First-principles data

WC gives vacancy-ordered double perovskite TiCs₂Cl₆ (pressure: 6 GPa) a theoretical energy gap of 2.1 eV. In the lab, TiCs2Cl6 (Fm-3m) shows an optical gap of 2.54 eV (film, optical absorption onset).
GFN1-xTB (tight binding) predicts that cubic Si₄Ge₃C (space group P-43m, #215) (+3% (111) biaxial strain) has a theoretical energy gap of 0.0 eV.
DFT-LDA predicts that orthorhombic ordered AgCd₀.₅Mg₀.₅ (space group Pmm2, #25) (at the lattice parameters of Ag₂CdTl) has a theoretical energy gap of 0.0 eV.
GGA-PBE gives Al3InN4 (space group Pm-3m) (on the lattice of Sc3InN4) a theoretical energy gap of 0.9 eV.
GGA-PBE predicts that A7 Sb (+2.4% (0001) biaxial strain) has a theoretical energy gap of 0.0 eV. Experimentally, unstrained Sb (amorphous) has a band gap of 0.1 eV.
vdW-DF-cx gives SnCdO2 (space group P4mm) (at 3 GPa) a theoretical energy gap of 0.0 eV.
PBE0@PBE gives rhombohedral LiAsF₆ (space group R-3, #148) (+1.6% (0001) biaxial strain, out-of-plane dimension fixed) a theoretical energy gap of 9.0 eV.
r²SCAN+D3(BJ)-ATM gives tetragonal Pt₂LaSi₂ (space group I4/mmm, #139) (at the lattice parameters of LuPt₂Si₂) a theoretical energy gap of 0.0 eV. Experiment gives unstrained Pt2LaSi2 (CaBe2Ge2 type, P4/nmm) a band gap of 0 eV (a metal, no gap).
PBE0 gives Li2MgZrO4 (space group I-4m2) a theoretical energy gap of 5.5 eV.
GGA-PBEsol gives BaLuO2I (space group Cmcm) (remark: doubtful) a theoretical energy gap of 2.7 eV.
WC gives cubic NbKO₃ (space group Pm-3m, #221) a theoretical energy gap of 1.5 eV.
PBE0@PBE gives tetragonal HfAl₂SrO₆ (space group P4/mmm, #123) a theoretical energy gap of 4.7 eV.
GGA-PBE gives rock-salt PbS (+1% (001) biaxial strain) a theoretical energy gap of 0.6 eV. In experiments on unstrained PbS (Fm-3m), the band gap is 0.41 eV (bulk).
GW (G0W0@PBE) predicts that WMoSTe3 (space group P3m1) has a theoretical energy gap of 0.7 eV.
GGA-PBE gives trigonal FeCrCN (space group P3m1, #156) (-0.8% (0001) biaxial strain) a theoretical energy gap of 0.0 eV.
DFT-LDA gives cubic ZrBaO₃ (space group Pm-3m, #221) (-1.2% strain applied along the [111] axis) a theoretical energy gap of 3.1 eV. Experiment gives unstrained ZrBaO3 (perovskite, Pm-3m) a band gap of 5.0 eV (powder, optical spectroscopy).
GGA-PBEsol predicts that rhombohedral InGaAsSb (space group R3m, #160) (+4.5% strain applied along the [0001] axis) has a theoretical energy gap of 0.0 eV.
HSE06@PBE predicts that monoclinic HfSi₅N₈ (space group Pm, #6) has a theoretical energy gap of 4.4 eV.
WC predicts that monoclinic TiSiO₄ (space group C2, #5) (+1% (001) biaxial strain) has a theoretical energy gap of 3.8 eV.
GW (G0W0@PBE) gives Na2TiCl6 (space group Fm-3m) a theoretical energy gap of 4.5 eV.
HSE gives monoclinic Mg₃S₂Se (space group Cm, #8) a theoretical energy gap of 4.0 eV.
r²SCAN predicts that tetragonal VBiPb₂O₆ (space group P4/mmm, #123) (remark: not the ground state) has a theoretical energy gap of 0.0 eV.
HSE03 gives cubic PtRbCsI₆ (space group F-43m, #216) a theoretical energy gap of 0.9 eV.
DFT-LDA predicts that monoclinic ZrHfSe₂Te₂ (space group Pm, #6) (-2.4% strain applied along the [001] axis) has a theoretical energy gap of 0.0 eV.
GGA-PBE gives zinc-blende AlP (space group F-43m, #216) (+1.2% (110) biaxial strain) a theoretical energy gap of 1.6 eV. As measured, unstrained AlP (sphalerite, F-43m) has a band gap of 2.5 eV (298 K).
GGA-PBEsol gives monoclinic Ta₂HfC₃ (space group C2/m, #12) (-1.5% strain applied along the [010] axis) a theoretical energy gap of 0.0 eV.
revPBE gives Zr3NbO8 (space group R-3m) a theoretical energy gap of 0.0 eV.
HSE06@PBE predicts that triclinic SnHf₂SiO₈ (space group P-1, #2) (-1% (010) biaxial strain) has a theoretical energy gap of 4.9 eV.
DFT-LDA gives tetragonal SnAl₂PbO₆ (space group P4/mmm, #123) a theoretical energy gap of 0.0 eV.
GGA-PBEsol predicts that monoclinic ordered AlP₀.₈₇₅As₀.₁₂₅ (space group Cm, #8) has a theoretical energy gap of 0.5 eV.
GGA-PBEsol gives Zr2NbN3 (space group I4/mmm) a theoretical energy gap of 0.0 eV.
rev-vdW-DF2 gives monoclinic GeSn₂S₃Se₃ (space group Cm, #8) (at the lattice parameters of ZrSn₂S₃Se₃) a theoretical energy gap of 0.4 eV.